Computed values

ScPbIO6 (P312) | PBEsol (remark: doubtful: two programs disagree under PBEsol) | median energy of the optical transitions: 6.454 eV
Ni2Fe (P2/m) | r2SCAN | magnetic moment: 1.42 μB per atom; vs observed: Ni2Fe (alloy, Fm-3m): saturation moment per atom 1.444 μB (2 K, SQUID)
CaAu3Ni2 (P6/mmm) | PBEsol | volume: 17.4 Å³ per atom
B1 rubidium fluoride | PBEsol | lattice constant a: 5.609 Å | density: 3.932 g/cm³ | mean distance to the nearest neighbour: 2.805 Å | shortest distance from Rb to its first shell of neighbours: 2.805 Å | longest distance from Rb to its first shell of neighbours: 2.805 Å; vs observed: a = 5.63 Å (NaCl structure, x-ray diffraction), density 3.74 g/cm³ (rock-salt)
In2CrTeO8 (Cmmm) | PET-OMat-S (machine-learned potential) | lowest optical phonon at the zone centre (negative if imaginary): 63.41 cm⁻¹
Cs2PbHgCl6 (Fm-3m) | PBEsol | volume: 32.1 Å³ per atom
Ba2GaO3Br (P4/nmm) | MACE-MPA-0 (machine-learned potential) | volume: 20.8 Å³ per atom
lanthanum pyrosilicate (C2/m) | PBEsol+SOC | theoretical band gap: 4.56 eV
strontium pyroantimonate (C2/m) | PET-OMat-S (machine-learned potential) | lowest optical phonon at the zone centre (negative if imaginary): 82.39 cm⁻¹
CGe11Si2 (R3m) | PBEsol | volume: 20.8 Å³ per atom
Mg6SSeTe4 (P3m1) | r2SCAN | hole mass (harmonic mean over directions): 0.611 m_e
HfFeRhIn (P-42m) | SOGGA (remark: doubtful: it includes the strain energy of another functional's geometry) | formation energy: -0.47 eV per atom
Ca2Ni4AgSn3 (P-4m2) | r2SCAN+rVV10 | volume: 19.1 Å³ per atom
paramontroseite vanadium(IV) oxide (Pnma), -2.4% biaxial strain parallel to (010), zero out-of-plane strain | PBEsol | magnetic moment: 0.33 μB per atom
Ta2WVS8 (Imm2) | rev-vdW-DF2 | density of states within about 0.4 eV of the Fermi level: 0.567 states/eV per atom
Ta5CoSi2 (P-4m2), on the lattice of V5CoSi2 | optB86b-vdW | density of states within about 0.2 eV of the Fermi level: 0.498 states/eV per atom
CaRuPb2O6 (R-3), R-3-type order, 50% pairs of dissimilar atoms | HISS | magnetic moment: 0.20 μB per atom
K4Au2PBi (Amm2), [100] axis strained uniaxially by +1% | r2SCAN | electron effective mass: 0.40 electron masses
KZnCoH6 (P312) | HSEsol | theoretical band gap: 3.05 eV
ordered In0.4Ga0.6As (Imm2), under biaxial strain of +2% in the (001) plane | PBEsol | energy relative to the unstrained cell: 5.302 meV/atom | mean in-plane stress, positive in tension: 1.730 GPa
Sr5Pt2Sn (I4/mcm) | PBEsol (remark: without LO-TO splitting) | highest zone-center phonon: 146 cm⁻¹
VZrPt2S8 (P3m1) | optPBE-vdW | magnetic moment: 0.09 μB per atom
Mg4MnCd3S4Te4 (Cm), [010] axis strained uniaxially by +4.5% | PBEsol+SOC | largest spin moment on one atom: 4.276 μB | largest orbital moment on one atom, in size: 0.021 μB
L12 TiPd3, -3% biaxial strain parallel to (111), zero out-of-plane strain | HSEsol | theoretical band gap: 0.00 eV
TiMn2Te6 (C2/m), +3% shear strain between [010] and [001] | r2SCAN+rVV10 | magnetic moment: 0.68 μB per atom
Bi2SbS4 (Imma) | PBEsol | formation energy: -0.27 eV per atom
ordered Ge1.5Si1.5N4 (R3) | PBEsol | static dielectric constant: 10.6
AgZnAlSe3 (Cm), Cm order with 57% unlike pairs | LDA+U (remark: doubtful: it includes the strain energy of another functional's geometry) | energy relative to the Cm order with 71% unlike pairs: 10.03 meV/atom
AuInSSe (P4mm) | PBEsol | formation energy: -0.20 eV per atom
AgTeO3 (C2/m) | SCAN+rVV10 | volume: 15.9 Å³ per atom
zinc pyroarsenate (P-1) | r2SCAN | hole mass (harmonic mean over directions): 2.091 m_e | median energy of the optical transitions: 10.00 eV
C6H8N2O2S (P2_1/c) | HISS (remark: doubtful) | hole mass (harmonic mean over directions): 4.378 m_e